Compound	Symmetry	System	experiment	Method	Remark	Result
LaMnAl11	P-1	Ni substituting for Al (next to 10 Al), 1 in 22	-	r²SCAN	-	energy of substitution -1.61 eV
In₂Al₃P₄Sb (112̄0)	R3m, #160	4.1 Å slab	-	sX-LDA	-	calculated E_g (direct) 2.271 eV
HfZr3Se6Te2	P3m1	Br substituting for Se (site 2 of 6), 1 in 18	-	r²SCAN	-	density of states within about 0.4 eV of the Fermi energy 0.243 states/eV per atom
MnCo₃ (100)	I4/mmm, #139	5.2 Å slab	-	HSEsol	-	total magnetic moment per atom 2.44 μB per atom
Ga₃Al₂As₅ (100)	I4̄m2, #119	8.0 Å slab	-	LDA	-	conduction band minimum below the vacuum level 4.12 eV
Hf₂ZrN	Cmmm, #65	nitrogen-site oxygen, 1-in-9 replacement	-	r²SCAN	-	lattice parameter a 4.867 Å; lattice constant b 9.052 Å; cell parameter along the c axis 3.200 Å; ⟨d⟩ from the doped site to its 6 NNs 2.283 Å; relative change in mean atomic volume -0.215 %
MnGeO3	C2/c	(001) surface, 7.7 Å film	-	r²SCAN	not the ground state	γ_surf 1.25 J/m2
Eu₃Bi₂S₄F₄	I4/mmm, #139	-	a = 4.077, c = 32.433 Å (tetragonal 3244-type, 300 K, powder XRD)	rVV10	-	lattice parameter a 4.098 Å; cell parameter along the c axis 32.32 Å; crystallographic density D_x 6.595 g/cm3; ⟨d_NN⟩ 2.603 Å; mean interlayer spacing ⟨d⟩ 16.16 Å
Ba₆RuPtPd₈Au₈	P2, #3	-	-	PET-OMat-S (machine-learned potential)	-	polycrystalline transverse sound velocity 1.637 km s⁻¹; θ_D from the mean sound velocity 194.8 K
MnFe₅CoNi	Immm, #71	neutral vacant nickel site, 32-atom supercell, elemental reference states	-	optPBE-vdW	doubtful: it includes the strain energy of another functional's geometry	formation energy E_f 1.62 eV
ZrV2O7	Pa-3	Y substituting for Zr, 1 in 4	undoped ZrV2O7 (Pa-3): optical gap 2.05 eV (ceramic, 298 K, UV-vis absorption)	DD-r²SCANH	-	calculated widest band gap in the vicinity of the Fermi level 3.868 eV; net spin magnetisation per cell 1 μ_B; largest local spin magnetic moment μ_spin 0.087 μ_B
Fe₃Pt₂Ni	P4/mmm, #123	-	-	PBEsol+DMFT	-	largest screened d-shell local moment in the paramagnetic phase 2.463 μ_B; largest instantaneous d-shell magnetic moment 2.737 μ_B
Se8TeO3	C2	-	-	r²SCAN+rVV10	doubtful	absorption edge at α = 10 μm⁻¹ 1.973 eV
MnFe₃N₄	I4̄2m, #121	neutral manganese-on-iron antisite defect (site 2 of 2), 32-atom supercell, elemental reference states	-	PET-OMat-S (machine-learned potential)	-	formation energy E_f -0.40 eV
La2Zn2In	P4/mbm	neutral La interstitial, 30-atom cell	-	HSE06	-	density of states within about 0.4 eV of the Fermi energy 0.618 states/eV per atom
CsRbIn₂O₂	P1, #1	-	-	HSE06	-	lattice parameter a 14.14 Å; lattice constant b 3.603 Å; cell parameter along the c axis 6.625 Å; crystallographic density D_x 4.903 g/cm3; ⟨d_NN⟩ 2.464 Å; average bond length from Rb to its 3 closest atoms 3.045 Å